{"formula": "SrLaZn2Sb2", "sg": "P-3m1", "case": "on the lattice of SrLaCu2Sb2", "xc": "HSE06 hybrid DFT", "calculated E_gap [eV]": 0.00}
{"formula": "orthorhombic BiNbO4", "sg": "No. 60", "case": "lattice fixed to that of BiVO4", "xc": "RS-DDH+SOC", "calculated E_gap [eV]": 3.36, "lab value": "unstrained BiNbO4 (Pnna): band gap = 3.08 eV (powder, diffuse reflectance)"}
{"formula": "trigonal W2TiSiC4", "sg": "No. 156", "case": "+2% (0001) biaxial strain, out-of-plane dimension fixed", "xc": "DFT-LDA", "calculated E_gap [eV]": 0.00}
{"formula": "rhombohedral ordered Ga0.5Al0.5N", "sg": "No. 160", "case": "+2% (10-10) biaxial strain, out-of-plane dimension fixed", "xc": "RS-DDH+SOC", "calculated E_gap [eV]": 3.84}
{"formula": "Ca6Te2S3Se", "sg": "C2", "case": "on the lattice of Sr6Te2S3Se", "xc": "PBE0-1/3", "calculated E_gap [eV]": 4.26}
{"formula": "PdGeS4", "sg": "P2/m", "case": "at 4 GPa", "xc": "PBEsol+DMFT", "calculated E_gap [eV]": 0.00}
{"formula": "trigonal Pt2Cd", "sg": "No. 164", "xc": "HSE06 hybrid DFT", "calculated E_gap [eV]": 0.00}
{"formula": "orthorhombic SnSi2", "sg": "No. 74", "case": "-1.5% biaxial strain parallel to (001)", "xc": "GGA-PBEsol", "calculated E_gap [eV]": 0.00}
{"formula": "tetragonal ordered Ba0.5Sr0.5PbO2", "sg": "No. 123", "xc": "GW (G0W0 from HSE06)", "calculated E_gap [eV]": 0.71}
{"formula": "NbMoPd", "sg": "P4/nmm", "case": "-1% biaxial strain in the (001) plane", "xc": "DFT-LDA", "calculated E_gap [eV]": 0.00}
{"formula": "monoclinic Sn3S2I2", "sg": "No. 12", "xc": "HSE06 hybrid DFT", "calculated E_gap [eV]": 1.33}
{"formula": "InGaS3", "sg": "Cmc21", "xc": "PBE0", "calculated E_gap [eV]": 3.46, "lab value": "InGaS3 (P61): band gap = 2.73 eV (imaging spectroscopic ellipsometry)"}
{"formula": "rhombohedral Al3B2P5", "sg": "No. 160", "xc": "r2SCAN meta-GGA", "calculated E_gap [eV]": 1.21}
{"formula": "InGa3P4", "sg": "P3m1", "xc": "GGA-PBEsol", "calculated E_gap [eV]": 0.82}
{"formula": "tetragonal SnS2", "sg": "No. 122", "xc": "GLLB-SC", "calculated E_gap [eV]": 3.58, "lab value": "SnS2 (P-3m1): band gap = 2.22 eV (single crystal, n-type, grown by chlorine vapor transport)"}
{"formula": "TiIrSi2", "sg": "Pmc21", "xc": "HSE03", "calculated E_gap [eV]": 0.00}
{"formula": "rhombohedral CdB2PbO6", "sg": "No. 148", "case": "+2.4% biaxial strain parallel to (10-10)", "xc": "HSE06 hybrid DFT", "calculated E_gap [eV]": 2.54}
{"formula": "monoclinic YSeO3F", "sg": "No. 11", "case": "+1.5% axial strain along [100] at fixed cross-section", "xc": "evGW0@PBEsol", "calculated E_gap [eV]": 6.79}
{"formula": "YScV2O8", "sg": "I-4", "xc": "GW (G0W0 from r2SCAN)", "calculated E_gap [eV]": 4.26}
{"formula": "monoclinic ordered In0.6Ga0.4P0.4Sb0.6", "sg": "No. 5", "case": "+0.8% biaxial strain parallel to (010)", "xc": "GW (G0W0 from HSE06)", "calculated E_gap [eV]": 0.92}
{"formula": "tetragonal Al2TeSe4", "sg": "No. 87", "xc": "evGW0@r2SCAN", "calculated E_gap [eV]": 2.70}
{"formula": "monoclinic ordered RbIn0.5Al0.5S2", "sg": "No. 10", "xc": "HSE06 hybrid DFT", "calculated E_gap [eV]": 2.73}
{"formula": "cubic Ni3In", "sg": "No. 221", "case": "under uniaxial strain of +2.4% in the [001] direction", "xc": "HSE06 hybrid DFT", "calculated E_gap [eV]": 0.00, "lab value": "unstrained Ni3In (P63/mmc): band gap = 0 eV (a metal, no gap)"}
{"formula": "monoclinic ordered Cs2PtSTe0.5Se0.5", "sg": "No. 8", "xc": "evGW0@PBEsol", "calculated E_gap [eV]": 2.28}